First-principles data

When WMoS4 (alloy, P63/mmc) is measured, the band gap is 1.4 eV (photoluminescence at ambient conditions). At the HSE06+D3(BJ) level, WMoS4 (space group Amm2) shows a calculated widest band gap in the vicinity of the Fermi level of 1.528 eV and a calculated E$_{LUMO}$ − E$_{HOMO}$ of 1.528 eV. In experiments on undoped GaN (P63mc), the band gap is 3.39 eV (bulk). At the HSE level, Cl replacing N in wurtzite GaN (with 5.56% chlorine) shows a calculated widest band gap in the vicinity of the Fermi level of 2.471 eV and a calculated E$_{LUMO}$ − E$_{HOMO}$ of 0.000 eV. According to DD-r²SCANH, a neutral Bi-on-Ca antisite (site 2 of 2) in Ca$_{8}$AuBi$_{5}$ (space group I$\bar{4}$, #82) (28-atom simulation cell) (remark: doubtful) has a calculated widest band gap in the vicinity of the Fermi level of 0.590 eV and a calculated E$_{LUMO}$ − E$_{HOMO}$ of 0.590 eV. Experimentally, Cu2HgSnSe4 (stannite, I-42m) has a band gap of 0.17 eV (300 K, direct). At the HSE level, Cu2HgSnSe4 (space group Pmn21) shows a calculated widest band gap in the vicinity of the Fermi level of 0.319 eV and a calculated E$_{LUMO}$ − E$_{HOMO}$ of 0.319 eV. According to r²SCAN, Sn replacing Al (next to 4 As) in In$_{2}$AlPAs$_{2}$ (space group P1, #1) (substitution level 1/4) has a calculated widest band gap in the vicinity of the Fermi level of 0.598 eV and a calculated E$_{LUMO}$ − E$_{HOMO}$ of 0.000 eV. According to r²SCAN, a neutral K vacancy in antifluorite K$_{2}$Po (24-atom simulation cell) has a calculated widest band gap in the vicinity of the Fermi level of 1.967 eV and a calculated E$_{LUMO}$ − E$_{HOMO}$ of 0.000 eV. In experiments on Ni3V2O8 (Cmce), the band gap is 2.29 eV (Kagome staircase, single crystal, 300 K, optical absorption) and the ordered moment is 2.4 μB (single crystal, for Ni, 0.1 K, single-crystal neutron diffraction). According to HSEsol, Ni3V2O8 (space group Cmce) has a calculated widest band gap in the vicinity of the Fermi level of 3.343 eV, a calculated E$_{LUMO}$ − E$_{HOMO}$ of 3.343 eV and a maximum local spin moment of 1.713 μ_B. At the PBEsol+SOC level, N replacing O (4-fold site) in GdO$_{2}$ (space group C2/m, #12) (substitution level 1/16) shows a calculated widest band gap in the vicinity of the Fermi level of 2.166 eV and a calculated E$_{LUMO}$ − E$_{HOMO}$ of 0.000 eV. At the DD-RSH-CAM level, a neutral O vacancy in Ba$_{3}$SeO$_{6}$ (space group R$\bar{3}$, #148) (30-atom simulation cell) shows a calculated widest band gap in the vicinity of the Fermi level of 4.324 eV and a calculated E$_{LUMO}$ − E$_{HOMO}$ of 4.324 eV. At the HSE level, HgZnSe$_{2}$ (space group P$\bar{4}$m2, #115) shows a calculated widest band gap in the vicinity of the Fermi level of 0.861 eV and a calculated E$_{LUMO}$ − E$_{HOMO}$ of 0.861 eV. According to HSE, Na2TlAs (space group P21/m) has a calculated widest band gap in the vicinity of the Fermi level of 0.651 eV and a calculated E$_{LUMO}$ − E$_{HOMO}$ of 0.651 eV. According to rSCAN, InAlPAs (space group P1, #1) has a calculated widest band gap in the vicinity of the Fermi level of 1.530 eV and a calculated E$_{LUMO}$ − E$_{HOMO}$ of 1.530 eV.